Simulation summary

Within revPBE+D3, YVO4 (I41/amd) (remark: the highest polar mode's) is found to have a zone-centre transverse optical phonon frequency of 802 cm-1.
wurtzite ZnO (P63mc) was studied in SCAN, where its compressional wave velocity vp equals 6.16 km/s, its shear sound velocity equals 2.86 km/s and its Debye temp. equals 420 K. Measurements on ZnO (P63mc) find a longitudinal speed of sound of 6340 m/s, a transverse speed of sound of 2.95 km/s (zincite) and a Debye temperature of 416 K (wurtzite, extrapolated to 0 K).
tetragonal PdS was studied in DFT (PBE), where its formation energy from the elements equals -0.38 eV per atom. Measurements on it find a formation enthalpy of -75 kJ/mol (298 K, thermochemical tables).
rutile TiO2 was studied in HSE06 hybrid DFT, where its formation energy from the elements equals -3.18 eV per atom. Measurements on it find a formation enthalpy of -945 kJ/mol (rutile, 298.15 K).
gamma-Ni31Si12 was studied in B3LYP, where its bulk modulus K equals 183 GPa.
Within B3LYP, orthorhombic Bi2S3 is found to have a mean atomic volume of 29.7 Å^3/atom. When it is measured, the volume is 25.35 Å³/atom (diffraction).
Within r2SCAN+rVV10, tetragonal KN3 is found to have a low-frequency dielectric constant of 5.0. Measurements on KN3 (I4/mcm) find a static permittivity of 6.9.
ferroelectric Sn2P2S6 was studied in HSE06+D3, where its calculated energy gap equals 2.25 eV.
Br1 In1 Sb2 Se4 (#12) was studied in r2SCAN0, where its calculated direct gap Eg^dir equals 2.46 eV. Experimentally, Br1 In1 Sb2 Se4 (C2/m) has a band gap of 1.35 eV (UV-vis diffuse reflectance).
Within r2SCAN meta-GGA, BeAl2O4 (Pnma) is found to have a cell parameter a of 9.399 Å and a cell parameter along the b axis of 5.470 Å. In the lab, it shows a = 9.402, b = 5.475, c = 4.426 Å (diffraction, on the paper's own axes).
Within revPBE, rock-salt SrSe is found to have a mean atomic volume of 32.2 Å^3/atom. In the lab, SrSe (Fm-3m) shows a volume of 30.23 Å³/atom (diffraction).
Within HSE06+D3, scheelite-type NaIO4 is found to have a mean atomic volume of 13.5 Å^3/atom. In the lab, NaIO4 (I41/a) shows a volume of 14.18 Å³/atom (diffraction).